Calculated properties

r2SCAN+D3(BJ) predicts that LiVF6 in C2/m has a calculated band gap of 3.42 eV.

r2SCAN predicts that ScBiO4 in P2/c has a volume per atom of 12.6 Å³/atom.

r2SCAN-L predicts that Cu substituting for Ni in NiBiTe in Pmn21 (1 in 8) has a density of states within about 0.4 eV of the Fermi energy of 0.504 states/eV per atom.

r2SCAN gives a (010) thin film of CaZr5N6 (parent-cubic {110} orientation, thickness of about 15 Å, with replacement of the outermost nitrogen by arsenic) a density of states within about 0.2 eV of the Fermi energy of 0.368 states/eV per atom.

r2SCAN predicts that a neutral titanium-site vacancy (VTi) (site 2 of 2) in Ti4BiN2S in P-6m2 (32-atom supercell, elemental reference states) (remark: doubtful) has a defect formation enthalpy ΔH_f of 1.71 eV.

HSE06 predicts that a LuH2O2Cl(0 1 0) slab in P21/m (3.5 Å slab) has an E_surf of 0.26 J/m².

HSE12 predicts that a LaAu3Al3(1 0 0) slab in Pmmn (8.8 Å slab) has a density of states within about 0.2 eV of the Fermi energy of 0.320 states/eV per atom.

LDA gives a neutral V-on-Pd antisite (site 4 of 5) in VPd14Al in P4/mmm (32-atom cell) a density of states within about 0.4 eV of the Fermi energy of 1.044 states/eV per atom, a spin polarization near the Fermi level of 2.39 %, a total spin moment m_s of the cell of 0.545 μB and a maximum local spin moment of 0.686 μB.

HSE06+D3 predicts that a two-dimensional structure of HfSnS4 in C2/c (1 monolayer) has a CBM effective mass of 0.44 m_e.

PBEsol predicts that a Ba6IrO2(0 1 0) slab in C2/m (4.4 Å slab) has a WF of 2.21 eV.

HSE06 gives a La2Pd6B(0001) slab in R-3m (5.1 Å slab) (remark: doubtful: it includes the strain energy of another functional's geometry) an E_surf of 0.90 J/m².

HSE12s predicts that Au substituting for Rh (14-fold site) in Sc3RhPt3 in R-3 (1 in 4) has a density of states within about 0.4 eV of the Fermi energy of 0.393 states/eV per atom.

MS-B86bl gives a Co2Pt2NiAl(0 1 0) slab in C2/m (7.4 Å slab) a density of states within about 0.2 eV of the Fermi energy of 0.710 states/eV per atom, a spin polarization near the Fermi level of -41.52 % and a maximum local spin moment of 1.981 μB.

r2SCAN predicts that a SrRuIrSi2(1 0 0) slab in I-4m2 (8.3 Å slab) has an E_surf of 1.87 J/m².

r2SCAN gives the (110) surface of Ta3W4Cr in P4/mmm (4.5 Å film) an E_surf of 3.14 J/m².

r2SCAN gives ordered Ta0.5Nb0.5Au2 in Cmmm a volume per atom of 17.2 Å³/atom.

PBEsol predicts that an ytterbium-for-lutetium substitution (Yb_Lu) in zircon LuVO4 (1 in every 6 substituted) (remark: doubtful: the cell isn't fully relaxed) has a substitution energy of 1.63 eV.

r2SCAN gives a neutral nitrogen-site vacancy (VN) (next to 3 Nb and 3 Ta) in ZrTa2NbN4 in P-6m2 (32-atom simulation cell) an average outward displacement of the defect's nearest neighbors of -0.009 Å and a largest displacement magnitude among host-lattice atoms of 0.042 Å.

HSE06+D3(BJ) predicts that YBr3 in R-3 has a calculated band gap of 5.02 eV.

PBEsol predicts that a copper-for-germanium substitution (CuGe) in a sheet of Ge2AlTaO6 (1 in every 6 substituted) (remark: doubtful) has a WF of 5.86 eV.

rVV10 gives Sb2SeTe2 in P2/m (remark: without LO-TO splitting) a highest-frequency Γ mode without LO–TO splitting of 167 1/cm. When Sb2SeTe2 (rhombohedral tetradymite-type, R-3m) is measured, the highest zone-centre phonon is 168 cm⁻¹ (300 K, polarised micro-Raman).

PBEsol predicts that a Pt3Ni5(1 1 0) slab in P4/mmm (9.4 Å slab) has an average nearest-neighbour interatomic distance of 2.464 Å, an extent of the slab's atomic coordinates along the surface normal of 7.550 Å and a minimum nearest-neighbour distance of 2.351 Å.

PBEsol predicts that a nickel-for-iron substitution (NiFe) in LaCrFeP2 in I-4m2 (1 in every 5 substituted) has a density of states within about 0.4 eV of the Fermi energy of 0.791 states/eV per atom, a spin polarization near the Fermi level of -16.78 %, a total spin moment m_s of the cell of 11.11 μB and a maximum local spin moment of 1.461 μB.

PBEsol predicts that a Sc3IrGa2Al3(10-10) slab in P-62m (23.0 Å slab) has a density of states within about 0.2 eV of the Fermi energy of 0.519 states/eV per atom.